Simulation summary

- TaMoRu3Pt3 (space group P-6m2): PBEsol calculated band gap E_g 0.00 eV
- Sc3HgGa2 (space group P4/mmm): PBEsol average volume per atom 19.0 Å³ per atom
- Lu2TeSeH2 (space group P-6m2), 2:2 superlattice: PBEsol (remark: doubtful) static k value 15.8
- Ti4WCo3 (space group P4/mmm): r2SCAN (remark: without LO-TO splitting) highest phonon wavenumber at q = 0 (without LO–TO splitting) 331 cm-1
- ScPdAgZn (space group F-43m): HSE03+SOC electronic DOS in a window of about ±0.2 eV centered on the Fermi energy 0.457 states/eV per atom, average v_F 7.276 10⁵ m/s
- Cs2NaIrCl6 (space group P-3m1): evGW0@r²SCAN calculated band gap E_g 5.21 eV
- c-BN: GFN1-xTB (tight binding) average volume per atom 5.9 Å³ per atom; vs lab value: volume = 5.91 Å³/atom (diffraction)
- FeB-type TiSi (space group Pnma): LDA (VWN) electronic DOS in a window of about ±0.2 eV centered on the Fermi energy 0.317 states/eV per atom
- Sc2PbHfO6 (space group R3): r2SCAN min. optical phonon freq. at Γ (imag. as negative) 81.18 cm-1, average high-frequency dielectric constant 4.958, direction-averaged n(0) 2.227, birefringence Δn (n_e − n_o) -0.061
- W2RuPt (space group P4/mmm): LDA average volume per atom 14.5 Å³ per atom
- VGe (space group Cm), at 3 gigapascals: LDA electronic DOS in a window of about ±0.2 eV centered on the Fermi energy 0.708 states/eV per atom
- InAl2NP2 (space group Imm2): PBEsol (remark: doubtful) static k value 12.6
- ordered Sr0.5Ca0.5S0.5Se0.5 (space group R3m): PET-OMat-S+D3(BJ) (machine-learned potential) average volume per atom 26.1 Å³ per atom
- YNbN2 (space group P63/mmc): HSE06 average volume per atom 12.0 Å³ per atom
- ScInAl2N4 (space group P2/m): PBEsol min. optical phonon freq. at Γ (imag. as negative) 152.6 cm-1, average high-frequency dielectric constant 7.615, direction-averaged n(0) 2.760
- Sr2Cu3AgTe4 (space group C222): r²SCAN0 (remark: doubtful: it includes the strain energy of another functional's geometry) mixing enthalpy with respect to I4/mmm SrAg2Te2 and I4/mmm SrCu2Te2 16.13 meV atom⁻¹